First-principles data

Ga8Se7S (P3m1) / SevenNet-0+D3(BJ) (machine-learned potential) / lowest optical phonon at the zone centre (negative if imaginary): 11.47 cm⁻¹
In3P2Sb (P3m1) / PBEsol (remark: doubtful) / shear modulus (Hill average): 15.07 GPa / Young's modulus (Hill average): 41.54 GPa / elastic constant C11: 77.30 GPa / elastic constant C12: 58.82 GPa / elastic constant C13: 33.03 GPa / elastic constant C33: 109.0 GPa
FeCo2 (C2/m) / PBEsol / net moment: 1.9 μB per atom
Sn2GeSiO8 (Cmm2), +1.5% biaxial strain in the (010) plane / MACE-MPA-0 (machine-learned potential) / lowest optical phonon at the zone centre (negative if imaginary): 140.7 cm⁻¹
CaIrO3 (Cmcm) / PBEsol (remark: doubtful) / density of states at the Fermi level: 0.627 states/eV per atom / largest spin moment on one atom: 0.180 μB
Co2Ni5 (Immm) / PBEsol / volume: 10 Å³ per atom
PdNiSi2 (Pmn21), -3.6% (010) biaxial strain / LDA / density of states within about 0.2 eV of the Fermi level: 0.282 states/eV per atom
MnBi2Se4 (C2/m), -0.5% (001) biaxial strain / PBE / largest spin moment on one atom: 4.680 μB [measured: unstrained MnBi2Se4 (C2/m): ordered moment 3.45 μB (single crystal, for Mn, 4.2 K, single-crystal neutron diffraction)]
cubic PZO (Pm-3m) / PBEsol / Poisson's ratio (Hill average): 0.292 / longitudinal speed of sound in a polycrystal: 5.921 km/s / transverse speed of sound in a polycrystal: 3.207 km/s / elastic Debye temperature: 440.0 K
Ge2Sb2SeTe4 (Cm), -4.5% (010) biaxial strain / PBEsol / lattice constant a: 12.66 Å / lattice constant b: 6.006 Å / lattice constant c: 8.916 Å / density: 6.728 g/cm³ / mean distance to the nearest neighbour: 2.779 Å / shortest distance from Sb to its first shell of neighbours: 2.708 Å
triiron silicide (Pm-3m) / PBEsol / density of states within about 0.2 eV of the Fermi level: 0.901 states/eV per atom / mean Fermi velocity: 2.072 10⁵ m/s / spin polarisation near the Fermi level: -50.29 % / shear modulus (Hill average): 64.46 GPa / Young's modulus (Hill average): 175.2 GPa / elastic constant C11: 237.9 GPa [measured: Fe3Si (Fm-3m): shear modulus 88 GPa (experimental value quoted from Rausch and Kayser), Young's modulus 228 GPa (experimental value quoted from Rausch and Kayser)]
hcp lanthanum (P63/mmc), -1.6% (0001) biaxial strain / PET-OMat-S (machine-learned potential) (remark: without LO-TO splitting) / top optical phonon: 44 cm⁻¹
YReFe11 (Imm2) / PBE / lattice constant a: 4.675 Å / lattice constant b: 8.412 Å / lattice constant c: 8.518 Å
InGa2AlO6 (R3) / r2SCAN (remark: doubtful: it includes the strain energy of another functional's geometry) / energy of formation: -2.3 eV per atom
HfSiCSn (Pmm2), in the PbSiCSn lattice / rev-vdW-DF2 / mean distance to the nearest neighbour: 2.256 Å / mean distance from the Hf site to its 6 nearest neighbours: 3.161 Å
Nb2ReMoS8, two-dimensional crystal / LDA / work function: 6.1 eV